{"formula": "α-GeSe", "measured": "band gap 1.2 eV (optical)", "xc": "rev-vdW-DF2", "theoretical band gap [eV]": 0.61}
{"formula": "KMgSb (potassium magnesium antimonide)", "sg": "No. 186", "xc": "PBE0@PBE", "theoretical band gap [eV]": 1.87}
{"formula": "TiGeO4 (100) surface", "sg": "No. 31", "case": "8.7 Å thin film", "xc": "r2SCAN", "theoretical band gap [eV]": 2.67}
{"formula": "Hf3S4Se2", "sg": "No. 8", "case": "two-dimensional crystal, 1L", "xc": "PBE0@PBE", "theoretical band gap [eV]": 2.31}
{"formula": "spinel Zn2SnO4", "xc": "r2SCAN", "theoretical band gap [eV]": 1.02}
{"formula": "Ta", "sg": "Im-3m", "case": "(110) surface, 16.3 Å film", "measured": "bulk Ta (Im-3m): band gap 0 eV (a metal, no gap)", "xc": "LDA", "theoretical band gap [eV]": 0.00}
{"formula": "InGaSSe", "sg": "R3m", "case": "sheet, 2 layers", "xc": "rSCAN", "theoretical band gap [eV]": 1.55}
{"formula": "SnSSe", "case": "two-dimensional crystal", "xc": "LDA", "theoretical band gap [eV]": 0.88}
{"formula": "ordered Ge0.25Si0.75", "sg": "No. 63", "xc": "HSE06@PBE", "theoretical band gap [eV]": 1.06}
{"formula": "GeSnSSe", "sg": "R3m", "xc": "LDA", "theoretical band gap [eV]": 0.33}
{"formula": "FePdSi2 (iron palladium silicide)", "sg": "No. 4", "case": "(001) slab, 9.3 Å thin film", "xc": "r2SCAN", "remark": "doubtful", "theoretical band gap [eV]": 0.00}
{"formula": "sphalerite-type CdTe (110) surface", "case": "9.3 Å thin film", "measured": "bulk CdTe (cubic, F-43m): band gap 1.44 eV (direct)", "xc": "PBE", "theoretical band gap [eV]": 1.37}